Simulation summary

## ZrSi (No. 65)
SCAN results
density of states within about 0.2 eV of the Fermi level: 0.409 states/eV per atom

## H12CuSnN2O6 (No. 2), -3% biaxial strain in the (100) plane
r2SCAN+D3(BJ) results
hole mass (harmonic mean over directions): 2.329 m_e
largest spin moment on one atom: 0.649 μB
energy relative to the unstrained cell: 5.725 meV/atom
mean in-plane stress, positive in tension: -3.763 GPa

## LiNiO2 (No. 123), +1.5% biaxial strain in the (110) plane
SevenNet-0 (machine-learned potential) results
energy relative to the unstrained cell: 3.063 meV/atom
mean in-plane stress, positive in tension: 3.839 GPa

## ScZnTlC2 (P-4m2), at 20 GPa
DFT (PBE) results
remark: doubtful
density of states within about 0.2 eV of the Fermi level: 0.074 states/eV per atom

## YGa3N4 (No. 221), on the lattice of ScGa3N4
DFT (PBE) results
mean distance to the nearest neighbour: 2.179 Å
mean distance from the Y site to its 6 nearest neighbours: 2.179 Å

## Mo2SeS3, sheet, +2.4% uniaxial strain along a shortest lattice vector
PET-MAD-S 1.6 (machine-learned potential) results
energy relative to the unstrained cell: 6.031 meV/atom
uniaxial stress, positive in tension: 2.649 N/m

## ordered InTe0.5Se0.5 (No. 8)
HSE06@PBE results
calculated smallest direct gap: 0.693 eV

## B5AlN5P (No. 156)
MACE-MPA-0 (machine-learned potential) results
formation energy: -0.72 eV per atom

## Mo (Im-3m)
DFT (PBE) results
bulk modulus: 261 GPa
observed: bulk modulus 267 GPa

## SnSi2C3 (No. 156)
DFT (PBEsol) results
static dielectric constant: 11.5

## ordered Bi2S0.5Se2.5, isolated sheet
HSE06@PBE results
calculated band gap: 1.38 eV

## Sr2AlNbO6 (No. 123)
PET-OMat-S (machine-learned potential) results
bulk modulus: 163 GPa

## zinc-blende AlAs (F-43m), +4.5% shear strain between [110] and [001]
DFT (PBEsol) results
remark: without LO-TO splitting
highest zone-center phonon frequency: 358 cm⁻¹
observed: unstrained AlAs (zinc blende, F-43m): highest zone-centre phonon 363 cm⁻¹ (Raman)

## B2 TiRu (No. 221)
DFT (PBEsol) results
volume: 14.1 Å³ per atom
observed: volume 14.47 Å³/atom (diffraction)

## BaPbZrNbO6 (F-43m)
DFT (PBEsol) results
volume: 13.9 Å³ per atom

## paraelectric LiNbO3, -3% biaxial strain in the (0001) plane
SevenNet-0 (machine-learned potential) results
energy relative to the unstrained cell: 15.29 meV/atom
mean in-plane stress, positive in tension: -7.697 GPa

## ordered Ta0.6Nb0.4C (No. 12), +2% biaxial strain in the (001) plane
DFT (PBEsol) results
longest distance from Ta to its first shell of neighbours: 2.257 Å
strain normal to the (001) plane: -1.032 %

## rutile WO2 (P42/mnm)
PET-MAD-S 1.6 (machine-learned potential) results
lowest optical phonon at the zone centre (negative if imaginary): 148.8 cm⁻¹

## Hf8C3N3 (No. 12), C2/m order with 33% unlike pairs
MS2 results
remark: doubtful: it includes the strain energy of another functional's geometry
formation energy: -1.22 eV per atom

## ordered SbTe0.5Se0.5 (No. 156), +2% biaxial strain in the (0001) plane, other dimensions held
PBE+D3(BJ) results
mean distance to the nearest neighbour: 2.962 Å
shortest distance from Sb to its first shell of neighbours: 2.864 Å
longest distance from Sb to its first shell of neighbours: 3.365 Å

## InGaZnO4 (No. 160)
PBE0 results
calculated smallest direct gap: 3.846 eV
observed: InGaZnO4 (R-3m): band gap 3.5 eV (single crystal)

## VAlB4 (Pmmm), on the lattice of TaAlB4
MACE-MPA-0 (machine-learned potential) results
remark: without LO-TO splitting
highest zone-center phonon frequency: 765 cm⁻¹

## LaTiO3 (P3m1)
DFT (LDA) results
net magnetic moment: 0.17 μB per atom
observed: LaTiO3 (phase not stated): saturation moment per atom 0.0014 μB (4.2 K, weak ferromagnet)

## Al2GeSiO7 (No. 8), -1.5% biaxial strain in the (001) plane
HSE06@PBE results
calculated band gap: 5.61 eV